First-principles data

hybrid DFT (HSE06) gives Rb2Li2MgZnSe4 in C222 a calculated smallest direct gap of 3.305 eV.
DFT (PBEsol) predicts that aluminum telluride in Imm2 has a calculated smallest direct gap of 0.789 eV. In experiments on Al2Te3 (hexagonal, P63mc), the band gap is 2.2 eV.
hybrid DFT (HSE06) predicts that MgCd3S2Te2 in P3m1 has a calculated smallest direct gap of 1.001 eV and a hole mass (harmonic mean over directions) of 0.348 m_e.
mBEEF predicts that TiSnS<sub>4</sub> in I-4 has a calculated smallest direct gap of 1.567 eV.
hybrid DFT (HSE06) predicts that Cd4SSeTe2 in R3m, no. 160 (-0.5% (0001) biaxial strain) has a calculated smallest direct gap of 0.891 eV, an energy relative to the unstrained cell of 0.388 meV/atom and a mean in-plane stress, positive in tension of -0.402 GPa.
DD-r2SCANH gives Cs<sub>2</sub>LiAlCl<sub>6</sub> in Fm-3m (+2.25% biaxial strain in the (111) plane, other dimensions held) a calculated smallest direct gap of 7.283 eV.
LC-ωPBE gives K3VO4 in I-42m (-2% biaxial strain in the (001) plane) a calculated smallest direct gap of 10.68 eV.
hybrid DFT (HSE06) predicts that 15R-zinc sulphide in R3m (-0.8% biaxial strain in the (0001) plane) has a calculated smallest direct gap of 3.462 eV. As measured, unstrained ZnS (sphalerite, F-43m) has a band gap of 3.54 eV (298 K).
vdW-DF-cx gives InGa<sub>2</sub>BP<sub>4</sub> in R3m a calculated smallest direct gap of 0.155 eV.
HSEsol predicts that SrPdH4 in Immm has a calculated smallest direct gap of 3.174 eV, a hole mass (harmonic mean over directions) of 0.583 m_e, a shear modulus (Hill average) of 18.33 GPa, a Young's modulus (Hill average) of 47.78 GPa, a Poisson's ratio (Hill average) of 0.303 and a longitudinal speed of sound in a polycrystal of 3.762 km/s.
hybrid DFT (HSE06) predicts that Na2HgSiS4 in I-42m (on the lattice of Ag2HgSiS4) has a calculated smallest direct gap of 2.851 eV.
hybrid DFT (HSE06) gives CdGa<sub>4</sub>As<sub>4</sub>Se in R3m a calculated smallest direct gap of 1.169 eV.
revM06 gives NbRhGe in F-43m a calculated smallest direct gap of 3.299 eV.
hybrid DFT (HSE06) gives Cu<sub>2</sub>HgSnS<sub>2</sub>Se<sub>2</sub> in C2 a calculated smallest direct gap of 0.609 eV and a hole mass (harmonic mean over directions) of 0.239 m_e.
hybrid DFT (HSE06) predicts that h-magnesium oxide in P6<sub>3</sub>/mmc (at 4 GPa) has a calculated smallest direct gap of 5.226 eV. Experiment gives MgO (magnesia, Fm-3m) at ambient pressure a band gap of 7.8 eV.
HLE17 predicts that Ba<sub>2</sub>ZrSnO<sub>6</sub> in Fm-3m has a calculated smallest direct gap of 4.238 eV. Experimentally, BaZr0.5Sn0.5O3 (alloy, Pm-3m) has a band gap of 4.2 eV (UV-vis diffuse reflectance at room temperature).
r2SCANh+SOC gives Sr<sub>4</sub>SSe<sub>3</sub> in Pmmm a calculated smallest direct gap of 3.145 eV.
M06 predicts that Al4P3As in P3m1 has a calculated smallest direct gap of 3.379 eV.
DFT (r2SCAN) gives KRbI<sub>2</sub>O<sub>6</sub> in Pm a calculated smallest direct gap of 2.979 eV.
RS-DDH gives Li2CdSnS4 in I-42m (-3% biaxial strain in the (001) plane) a calculated smallest direct gap of 3.530 eV. Experiment gives unstrained Li2CdSnS4 (Pmn21) a band gap of 3.26 eV (powder, diffuse reflectance).
DFT (r2SCAN) gives Cs2GeP2 in Ibam (-1.2% biaxial strain in the (100) plane) a calculated smallest direct gap of 1.926 eV.
hybrid DFT (HSE06) predicts that Ga<sub>4</sub>AlP<sub>4</sub>Sb in Imm2 has a calculated smallest direct gap of 1.431 eV.
SCAN0 predicts that Pb<sub>2</sub>SnGeP<sub>4</sub> in I-4 has a calculated smallest direct gap of 1.207 eV.
SCAN0 predicts that RbK3Na4S4 in I4mm, no. 107 (shear strain of +3.6% between the [100] and [001] directions) has a calculated smallest direct gap of 4.492 eV.
CAM-B3LYP predicts that CsSnGaF6 in P1 (-3.6% uniaxial strain along [001]) (remark: doubtful: this method may have relaxed the cell to another structure than the given one) has a calculated smallest direct gap of 9.174 eV.
DFT (PBEsol) gives NaLi5H4At2 in C222 a calculated smallest direct gap of 2.953 eV.
LDA (VWN) predicts that BaCaHgF6 in Imm2 has a calculated smallest direct gap of 2.884 eV.
hybrid DFT (HSE06) gives MgZn<sub>3</sub>Se<sub>2</sub>Te<sub>2</sub> in P3m1 (at 2 GPa) a calculated smallest direct gap of 1.781 eV.
rVV10 gives HgCd<sub>2</sub>Zn<sub>3</sub>Te<sub>6</sub> in P3m1 (remark: doubtful: the gap is so narrow that the bands may be crossed or inverted) a calculated smallest direct gap of 0.020 eV.
TPSS predicts that zincblende aluminum phosphide (-2.4% biaxial strain in the (111) plane, other dimensions held) has a calculated smallest direct gap of 3.610 eV. When unstrained AlP (zincblende, F-43m) is measured, the smallest direct gap is 3.63 eV (at zone centre, extrapolated to 0 K).
DFT (LDA) gives KNaLi2Be4P4 in C2/m a calculated smallest direct gap of 1.349 eV.
HISS predicts that SnGe<sub>2</sub>O<sub>6</sub> in Ima2 has a calculated smallest direct gap of 5.475 eV and a hole mass (harmonic mean over directions) of 4.136 m_e.